DFT results

compound; symmetry; case; theory; remark; highest phonon wavenumber at q = 0 (without LO–TO splitting) [cm^-1]; experiment
RbLaIn2Cl6 (rubidium lanthanum indium chloride); No. 146; -; DFT-r2SCAN; without LO-TO splitting; 243; -
Ta-Pt compound TaPt2; No. 71; -; DFT (LDA); without LO-TO splitting; 176; -
TiAg2In; P4mm; -; DFT-PBEsol; without LO-TO splitting; 218; -
LiLuC2O6; No. 148; +2.4% strain applied along the [0001] axis; DFT-r2SCAN; without LO-TO splitting; 1444; -
SrAg2Sn3; P6/mmm; -; HSEsol; without LO-TO splitting; 180; -
MgSc2GeN4; No. 121; -; DFT-PBEsol; without LO-TO splitting; 685; -
černýite (copper cadmium tin sulfide); -; +2.4% strain applied along the [001] axis; PET-OMAD-S (machine-learned potential); without LO-TO splitting; 331; -
zinc-blende AlAs; F-43m; -; DFT (LDA); without LO-TO splitting; 360; highest zone-centre phonon 363 cm⁻¹ (zinc blende, Raman)